{"compound": "Al2Ir", "space_group": "P4/mmm", "method": "PET-OMAD-S (machine-learned potential)", "elastic Debye temperature [K]": 397.7}
{"compound": "Ga2Al2N3As", "space_group": "Cm", "method": "DFT (PBEsol)", "density of states within about 0.2 eV of the Fermi level [states/eV per atom]": 0.090}
{"compound": "ZrVSi", "space_group": "P4/nmm", "method": "r2SCAN meta-GGA", "resistivity times mean free path, ρλ (along c) [10⁻¹⁶ Ω m²]": 32.48}
{"compound": "BeZn3SeTe3", "space_group": "Pmm2", "method": "r2SCAN meta-GGA", "mean electronic relative permittivity": 7.327, "long-wavelength refractive index (mean over directions)": 2.707}
{"compound": "LaBiRuAlO6", "space_group": "R3", "system": "at 3 GPa", "method": "r2SCAN meta-GGA", "volume [Å³ per atom]": 11.5}
{"compound": "InYTe2", "space_group": "R3m", "method": "MACE-MPA-0 (machine-learned potential)", "volume [Å³ per atom]": 34.9}
{"compound": "ScNi4Zn", "space_group": "F-43m", "method": "DFT (PBEsol)", "energy of formation [eV per atom]": -0.42}
{"compound": "Fr2PI4Br", "space_group": "I4mm", "method": "PET-MAD-S 1.6 (machine-learned potential)", "volume [Å³ per atom]": 46.5}
{"compound": "ordered Ti1.5Zr1.5MoC4", "space_group": "P3m1", "method": "PET-OMAD-S (machine-learned potential)", "lowest optical phonon at the zone centre (negative if imaginary) [cm⁻¹]": 40.95}
{"compound": "Mg2PbSiAs4", "space_group": "I-4", "method": "HSE06 hybrid DFT", "elastic constant C13 [GPa]": 44.79, "elastic constant C33 [GPa]": 72.64, "elastic constant C44 [GPa]": 36.62, "Poisson's ratio (Hill average)": 0.295, "longitudinal speed of sound in a polycrystal [km/s]": 4.422, "transverse speed of sound in a polycrystal [km/s]": 2.385}
{"compound": "LuSc3C2Cl4", "space_group": "Pm", "method": "HSE06+D3(BJ)", "remark": "doubtful", "mean electron mass [electron masses]": 0.57}
{"compound": "YRhCuZn", "space_group": "F-43m", "method": "PBEsol+SOC", "calculated band gap [eV]": 0.00}
{"compound": "NaSr2InI2Br4", "space_group": "P1", "system": "at 2 GPa", "method": "r²SCAN+D3(BJ)", "static permittivity": 8.9}
{"compound": "Ca3MoO6", "space_group": "R-3", "method": "PET-OMat-S (machine-learned potential)", "shear modulus (Hill average) [GPa]": 48.30, "Young's modulus (Hill average) [GPa]": 125.7, "elastic constant C11 [GPa]": 183.5, "elastic constant C12 [GPa]": 65.69, "elastic constant C13 [GPa]": 75.76, "elastic constant C33 [GPa]": 147.2}
{"compound": "hexabromodisilane (SiBr3)", "space_group": "R-3", "system": "at 1 GPa", "measured": "SiBr3 (C2/m) at ambient pressure: volume 33.76 Å³/atom (173 K, diffraction)", "method": "HSE06+D3", "volume [Å³ per atom]": 32.1}
{"compound": "Al3As2Sb", "space_group": "I-4m2", "system": "-4.5% biaxial strain in the (001) plane", "method": "r2SCAN meta-GGA", "volume [Å³ per atom]": 23.7}
{"compound": "FeCoNi2", "space_group": "P4/mmm", "system": "-1% biaxial strain in the (001) plane", "method": "r²SCAN+SOC", "net moment [μB per atom]": 1.47}
{"compound": "ordered Mg0.5Cd0.25Zn0.25Se", "space_group": "Cm", "system": "+1.6% biaxial strain in the (001) plane", "method": "r2SCAN meta-GGA", "static permittivity": 8.3}
{"compound": "AgGaSe2O8", "space_group": "C2/m", "method": "DFT (PBEsol)", "remark": "doubtful", "mean electronic relative permittivity": 3.941, "long-wavelength refractive index (mean over directions)": 1.985}
{"compound": "ordered MgSe0.5Te0.5", "space_group": "R-3m", "system": "-1.6% biaxial strain in the (0001) plane", "method": "DFT (PBEsol)", "volume [Å³ per atom]": 22.4}
{"compound": "HfMo3Se2Te6", "space_group": "P3m1", "method": "TPSS", "remark": "doubtful: it includes the strain energy of another functional's geometry", "energy of formation [eV per atom]": -0.45}
{"compound": "Y2ZnAl", "space_group": "Fm-3m", "method": "DFT (PBEsol)", "electrons' mean free path at 300 K [nm]": 6.381}
{"compound": "CsKWO2F4", "space_group": "Cm", "method": "SCAN+rVV10", "remark": "doubtful", "mean electron mass [electron masses]": 6.13}
{"compound": "ordered Ba0.5Sr0.5CaOSe", "space_group": "P3m1", "method": "DFT (PBEsol)", "energy of formation [eV per atom]": -2.30}
{"compound": "PbCdSSe", "space_group": "C2/m", "method": "rVV10", "remark": "doubtful: it includes the strain energy of another functional's geometry", "energy of formation [eV per atom]": -0.60}
{"compound": "SnPt2SSe5", "space_group": "P3m1", "method": "rVV10", "density of states within about 0.2 eV of the Fermi level [states/eV per atom]": 0.121, "shear modulus (Hill average) [GPa]": 23.46, "Young's modulus (Hill average) [GPa]": 60.31, "elastic constant C11 [GPa]": 137.0, "elastic constant C12 [GPa]": 46.78, "elastic constant C13 [GPa]": 29.44}
{"compound": "TiPtGe", "space_group": "P-6m2", "method": "SevenNet-0 (machine-learned potential)", "elastic constant C44 [GPa]": 41.74, "Poisson's ratio (Hill average)": 0.412, "longitudinal speed of sound in a polycrystal [km/s]": 4.098, "transverse speed of sound in a polycrystal [km/s]": 1.587, "elastic Debye temperature [K]": 214.9}
{"compound": "ordered Sn0.2Si0.8", "space_group": "C2/m", "method": "GFN1-xTB (tight binding)", "volume [Å³ per atom]": 23.6}
{"compound": "TiTa2C2", "space_group": "Immm", "method": "DFT (PBEsol)", "volume [Å³ per atom]": 12.5}
{"compound": "Y2LuRu2In", "space_group": "I4/mmm", "method": "DFT (PBEsol)", "volume [Å³ per atom]": 20.8}
{"compound": "ZrAgSi", "space_group": "P-6m2", "method": "DFT-LDA", "energy of formation [eV per atom]": -0.44}
{"compound": "Mo3Cu2Al3", "space_group": "P3m1", "method": "PET-OMat-S (machine-learned potential)", "shear modulus (Hill average) [GPa]": 48.15, "Young's modulus (Hill average) [GPa]": 129.4, "elastic constant C11 [GPa]": 212.8, "elastic constant C12 [GPa]": 141.5, "elastic constant C13 [GPa]": 66.39, "elastic constant C33 [GPa]": 267.2}